Compound; Symmetry; System; Theory; Remark; Result; experiment
Cs2InBiBr6; No. 225; +2% biaxial strain in the (001) plane; TASK; -; calculated minimum direct band gap 1.965 eV; -
silica; No. 180; -; r2SCAN meta-GGA; -; calculated minimum direct band gap 6.484 eV; SiO2 (P42/mnm): optical gap 8.75 eV (single crystal, 290 K, optical absorption threshold)
AgPbSeF; No. 129; -1% biaxial strain in the (001) plane; r2SCAN+rVV10; -; calculated minimum direct band gap 1.896 eV; -
copper zinc silicon sulfide; No. 31; +0.75% uniaxial strain along [001]; HSE06 hybrid DFT; -; "calculated minimum direct band gap 2.692 eV; median energy of optical transitions 7.380 eV"; unstrained Cu2ZnSiS4 (wurtz-stannite, Pmn21): smallest direct gap 3.39 eV (single crystal, E perpendicular to c, extrapolated to 0 K, piezoreflectance)
double perovskite Ba2YSbO6; -; +2.25% shear strain between [110] and [001]; HSE06 hybrid DFT; -; "calculated minimum direct band gap 5.735 eV; strain energy Es 1.769 meV/atom; shear stress σs 1.695 GPa"; -
Rb4F3Br; Pmmm; -; SOGGA11; -; calculated minimum direct band gap 3.912 eV; -
Mg2Hg3Zn2Te7; No. 160; -0.75% biaxial strain in the (10-10) plane; DFT (PBEsol); doubtful: the gap is so narrow that the bands may be crossed or inverted; calculated minimum direct band gap 0.118 eV; -
carbon diselenide; No. 136; at 4 GPa; HSE06+D3; -; calculated minimum direct band gap 2.281 eV; -
ordered Hf0.5Zr0.5Mo2O8; No. 5; -; evGW0@r2SCAN; -; "calculated minimum direct band gap 4.957 eV; median energy of optical transitions 8.948 eV"; -
Ba5Sb2OSe; No. 123; on the lattice of Ba5Bi2OSe; TPSSh; -; "calculated minimum direct band gap 1.136 eV; median energy of optical transitions 4.116 eV"; -
cyclododecasulfur (sulfur); -; -1.5% biaxial strain in the (001) plane; GW (G0W0 from r2SCAN); -; calculated minimum direct band gap 3.747 eV; -
La3AsS3; No. 11; +0.8% uniaxial strain along [001]; WC; -; calculated minimum direct band gap 0.229 eV; -
ordered In0.5Ga0.25Al0.25N; No. 38; -1% uniaxial strain along [100]; HSE06 hybrid DFT; -; "calculated minimum direct band gap 1.860 eV; median energy of optical transitions 8.111 eV; strain energy Es 0.976 meV/atom; uniaxial stress (+ tensile, − compressive) -2.334 GPa"; -
ordered Ga0.875Al0.125N; No. 8; at 6 GPa; HSE06@PBE; -; calculated minimum direct band gap 3.646 eV; -
C3Cl3N3; No. 15; at 4 GPa; rVV10; -; calculated minimum direct band gap 3.420 eV; -
ordered Ga0.2Al0.8As0.4Sb0.6; No. 119; -0.5% biaxial strain in the (001) plane; HSE06 hybrid DFT; -; "calculated minimum direct band gap 1.646 eV; strain energy Es 0.462 meV/atom; mean biaxial stress (tension positive) -0.501 GPa"; -
Mg3GeS2Se2; No. 65; -; DFT-LDA; -; calculated minimum direct band gap 1.837 eV; -
Lu2C3N6; No. 12; -; AM05; -; calculated minimum direct band gap 2.640 eV; -
Pd3P2O8; No. 2; -; HSE06 hybrid DFT; -; "calculated minimum direct band gap 2.731 eV; shear modulus (VRH average) 32.28 GPa; polycrystalline Young's modulus (Hill) 81.67 GPa; Poisson's ratio (Voigt–Reuss–Hill average) 0.265; longitudinal sound velocity vl (polycrystalline) 4.684 km/s; vt (polycrystal) 2.649 km/s"; -
chalcostibite copper antimony disulfide; No. 62; -; M06-SX; -; "calculated minimum direct band gap 2.138 eV; median energy of optical transitions 4.641 eV"; smallest direct gap 1.6 eV (300 K, optical absorption)
HgN6; P21/c; +1.5% biaxial strain in the (100) plane, other dimensions held; HSE06+D3(BJ); -; calculated minimum direct band gap 3.745 eV; -
AgGaSe2; P-4m2; -; r2SCAN0; -; calculated minimum direct band gap 1.833 eV; AgGaSe2 (chalcopyrite, I-42d): band gap 1.82 eV
Li2SnGeS4; Cm; -; DFT (PBEsol); -; calculated minimum direct band gap 1.931 eV; -
ordered Hg0.25Zn0.75Se0.5Te0.5; No. 25; -; r2SCANh; -; calculated minimum direct band gap 1.293 eV; -
ordered Mg0.6Hg0.4S0.2Te0.8; No. 160; +3% uniaxial strain along [1-100]; SOGGA11-X; -; calculated minimum direct band gap 2.802 eV; -
B5P2BiSb2; No. 160; -; HSE06 hybrid DFT; -; calculated minimum direct band gap 0.880 eV; -
antiperovskite Ca3SnO; Pm-3m; +1.5% uniaxial strain along [111], other dimensions held; HSE12s; -; "calculated minimum direct band gap 0.419 eV; strain energy Es 1.967 meV/atom; uniaxial stress (+ tensile, − compressive) 1.978 GPa"; -
C10H6Se2; No. 2; at 1 GPa; HSE06+D3; -; "calculated minimum direct band gap 3.057 eV; hole eff. mass (directional harmonic avg.) 1.819 m₀"; -
La4HF3Cl8; No. 44; at 1 GPa; HSE12; -; calculated minimum direct band gap 5.931 eV; -
C18H14O2S2; No. 2; at 4 GPa; MGGAC; -; calculated minimum direct band gap 1.163 eV; -
C32H30O8S2; No. 2; at 2 GPa; HSE06+D3(BJ); -; calculated minimum direct band gap 1.266 eV; -
ordered Mg0.5Zn0.5PbS2; No. 82; at 4 GPa; PBEsol0; -; calculated minimum direct band gap 2.781 eV; -